DFT results

FeCo₃ (P4/mmm) by DFT (LDA) -> density of states within about 0.2 eV of the Fermi level 1.221 states/eV per atom, mean Fermi velocity 2.838 10⁵ m/s, spin polarisation near the Fermi level -52.94 %, largest spin moment on one atom 2.391 μB
Ti₂SO (Imm2), under uniaxial strain of -2% in the [100] direction by DFT (PBEsol) -> longest distance from O to its first shell of neighbours 2.171 Å, mean transverse strain 0.575 %
KScTi₂O₆ (Amm2) by DFT (r2SCAN) -> formation energy -3.2 eV/atom
4H-germanium, input structure in space group P63/mmc by DFT (PBE) -> lattice constant a 4.075 Å, lattice constant c 13.34 Å, density 5.031 g/cm³, mean distance to the nearest neighbour 2.493 Å, shortest distance from Ge to another atom 2.490 Å [observed: a = 3.99, c = 13.107 Å (4-layer polytype, powder X-ray diffraction refinement); Ge (Fd-3m): density = 5.36 g/cm³ (298 K)]
tin(II) oxide (F4̄3m) by rev-vdW-DF2 -> computed band gap 0.0 eV [observed: SnO (P4/nmm): band gap = 0.7 eV (indirect, optical absorption)]
Ni2CuAl2 (I4/mmm) by DFT (PBEsol) (remark: without LO-TO splitting) -> highest zone-center phonon 316 cm-1
Fe₇PbO₁₂ (C2/m) by DFT (r2SCAN) -> magnetic moment 0.3 μB/atom
ordered Sn₀.₇₅Ge₀.₂₅O₂ (Immm), under biaxial strain of +0.5% in the (100) plane by DFT (PBEsol) -> hole mass (harmonic mean over directions) 1.383 m_e, energy relative to the unstrained cell 0.414 meV/atom, mean in-plane stress, positive in tension 1.478 GPa
ordered W₀.₇₅Mo₀.₂₅O₃ (Pmm2), under uniaxial strain of +2.4% in the [010] direction by DFT (PBE) (remark: doubtful) -> hole mass (harmonic mean over directions) 1.694 m_e
germanium(IV) selenide, free-standing 2D crystal, biaxial in-plane strain ε = +3.2% by DFT (PBEsol) (remark: doubtful: the gap is so narrow that the bands may be crossed or inverted) -> computed smallest direct gap 0.444 eV
Ag₂PbSnSe₄ (I4̄), +1.12% shear, axes [110] and [001] by HSE06@PBE -> computed band gap 1.1 eV
Y₃AlO₆ (R3), under uniaxial strain of -1.2% in the [112̄0] direction by DFT (PBEsol) -> lattice constant c 14.23 Å, density 5.200 g/cm³, mean distance to the nearest neighbour 2.026 Å, shortest distance from Y to its first shell of neighbours 2.157 Å, longest distance from Y to its first shell of neighbours 2.378 Å, mean transverse strain 0.450 %